orthorhombic Fe2CoAg (space group Pmmm, No. 47) / EAM (force field) / volume per atom 13.2 Å3/atom
3C-SiC (space group F-43m), +1% biaxial strain in the (001) plane / DFT (PBE) / volume per atom 10.6 Å3/atom; vs measured: unstrained SiC (F-43m): volume = 10.35 Å³/atom (diffraction)
rhombohedral InGa2AlSb4 (space group R3m, No. 160) / MACE-MPA-0 (machine-learned potential) / volume per atom 31.3 Å3/atom
CuBiTeSe (space group Pmc21), +1% biaxial strain in the (100) plane / PET-OMat-S (machine-learned potential) / volume per atom 29.1 Å3/atom
monoclinic InGa5N6 (space group Cm, No. 8) / DFT (PBEsol) / volume per atom 12.0 Å3/atom
tetragonal BeZnSnGeP4 (space group I-4, No. 82) / SevenNet-0+D3(BJ) (machine-learned potential) / volume per atom 19.4 Å3/atom
CuO (space group Cmce), +2.4% biaxial strain in the (001) plane / rev-vdW-DF2 / volume per atom 10.7 Å3/atom; vs measured: unstrained CuO (C2/c): volume = 10.13 Å³/atom (diffraction)
MnCo3 (space group P-6m2) / MACE-MPA-0 (machine-learned potential) / volume per atom 10.7 Å3/atom
monoclinic BaNaSi4 (space group P2/m, No. 10) / PET-OMAD-S (machine-learned potential) / volume per atom 23.3 Å3/atom
tetragonal Sr6CN2S (space group P4/mmm, No. 123) / DFT (PBEsol) / volume per atom 24.4 Å3/atom
diopside (calcium magnesium metasilicate) (space group C2/c, No. 15), ε_[010] = +0.75%, uniaxial / DFT (PBE) / volume per atom 11.5 Å3/atom; vs measured: unstrained CaMgSi2O6 (C2/c): volume = 10.96 Å³/atom (297 K, diffraction)
CoPt3Al6 (space group P3m1), +1.6% biaxial strain in the (0001) plane / SevenNet-0 (machine-learned potential) / volume per atom 16.0 Å3/atom
Pb2BiTaO6 (space group Pmm2) / rev-vdW-DF2 / volume per atom 17.0 Å3/atom
tetragonal Li4TiH4 (space group I4/m, No. 87) / DFT (PBEsol) / volume per atom 9.7 Å3/atom
rhombohedral Hf2Ti2C3N (space group R-3m, No. 166), ε_[0001] = -1.5%, uniaxial / PET-OMAD-S (machine-learned potential) / volume per atom 10.8 Å3/atom
Bi8Te9 (space group R-3m) / DFT-LDA / volume per atom 33.3 Å3/atom; vs measured: volume = 34.02 Å³/atom (diffraction)
CoPdCu (space group P-3m1), +1.5% biaxial strain in the (0001) plane / SevenNet-0 (machine-learned potential) / volume per atom 13.3 Å3/atom
trigonal MgZn5O6 (space group P3m1, No. 156) / DFT (PBEsol) / volume per atom 11.8 Å3/atom
rhombohedral Sc4InN5 (space group R-3m, No. 166), ε_biax = +1.6% in the (0001) plane / MACE-MPA-0 (machine-learned potential) / volume per atom 12.1 Å3/atom
orthorhombic SnWS4 (space group Imma, No. 74) / r2SCAN meta-GGA / volume per atom 22.9 Å3/atom
CuPt-ordered Ga2PAs / PET-OMat-S (machine-learned potential) / volume per atom 22.3 Å3/atom
cubic manganese sulfide (MnS) (space group Fm-3m, No. 225) / DFT (PBEsol) (remark: not the ground state) / volume per atom 15.3 Å3/atom; vs measured: volume = 17.82 Å³/atom (diffraction)
In3Ga4AlN8 (space group Pm) / PET-OMat-S (machine-learned potential) / volume per atom 13.1 Å3/atom
rhombohedral KCd4P3 (space group R-3m, No. 166) / PBEsol+D3(BJ) / volume per atom 22.6 Å3/atom; vs measured: volume = 24.20 Å³/atom (200 K, diffraction)
KSbCrO3 (space group Imm2) / DFT (PBEsol) / volume per atom 14.6 Å3/atom
monoclinic Nb4AsP3 (space group C2, No. 5), ε_biax = -2% in the (001) plane / DFT-LDA / volume per atom 15.2 Å3/atom
cubic platinum dibismuthide / PET-MAD-S 1.6 (machine-learned potential) / volume per atom 25.8 Å3/atom; vs measured: volume = 25.08 Å³/atom (diffraction)
orthorhombic CuTa (space group Cmcm, No. 63) / DFT (PBEsol) / volume per atom 14.6 Å3/atom
Nb2Se5 (space group Cmmm) / DFT (PBE) / volume per atom 29.9 Å3/atom
cubic rubidium niobate (RbNbO3) (space group Pm-3m, No. 221) / DFT-LDA / volume per atom 12.6 Å3/atom; vs measured: RbNbO3 (P-1): volume = 17.24 Å³/atom (diffraction)
orthorhombic Lu3Co3Ga8 (space group Immm, No. 71) / DFT (PBE) / volume per atom 16.8 Å3/atom
monoclinic GaAl6SbAs6 (space group Cm, No. 8) / r2SCAN meta-GGA / volume per atom 23.7 Å3/atom